DFT results

GGA-PBEsol gives Cd4N3 in I4/mmm, no. 139 a density of 8.000 g/cm³, a mean distance to the nearest neighbour of 2.326 Å, a lattice constant a of 4.651 Å, a lattice constant c of 9.436 Å and a mean distance from the Cd site to its first shell of neighbours of 2.333 Å.
r²SCAN predicts that In3Ga4P6As in Cm has a volume of 22.8 Å³ per atom.
PET-OMat-S (machine-learned potential) predicts that Ca2TiS2Se2 in I4/mmm, no. 139 has a bulk modulus of 60 GPa.
Experiment gives unstrained PuF3 (P63/mmc) a = 4.095, c = 7.255 Å and a density of 9.488 g/cm³. GGA-PBEsol predicts that PuF3 in P6_3/mmc, no. 194 (+0.8% uniaxial strain parallel to [11-20]) has a lattice constant a of 4.065 Å, a lattice constant c of 7.105 Å, a density of 9.774 g/cm³, a mean distance to the nearest neighbour of 2.340 Å, a shortest distance from F to its first shell of neighbours of 2.337 Å and a longest distance from F to its first shell of neighbours of 2.663 Å.
PBEsol+D3(BJ) gives SnHgZnTe3 in I4mm, no. 107 (at a pressure of 1 GPa) a calculated band gap of 0.00 eV.
GGA-PBEsol predicts that Li2RaSiSe4 in I-42m (on the lattice of Li2RaGeSe4) has a bulk modulus of 33 GPa.
In experiments on Mg0.5Zn0.5O (alloy, P63mc), the band gap is 4.5 eV (film). HSE predicts that ordered Mg0.5Zn0.5O in C2/m, no. 12 (at a pressure of 4 GPa) has a calculated band gap of 4.07 eV.
GGA-PBEsol predicts that Pt3Al in Pm-3m, no. 221 has a volume of 14.5 Å³ per atom.
HSE gives RhCo4Ga5 in P4/mmm, no. 123 (+0.5% uniaxial strain parallel to [001]) a calculated band gap of 0.00 eV.
rev-vdW-DF2 predicts that SnGe8C7 in P3m1, no. 156 has a formation energy of 0.71 eV per atom.
MACE-MPA-0 (machine-learned potential) predicts that Ba5TaSb3O15 in P3m1, no. 156 has a formation energy of -2.44 eV per atom.
PET-OMAD-S (machine-learned potential) gives YNiGe2 in Cmcm, no. 63 ((010)-plane biaxial strain: +3%, cell clamped out of plane) an energy relative to the unstrained cell of 19.27 meV/atom and a mean in-plane stress, positive in tension of 5.609 GPa.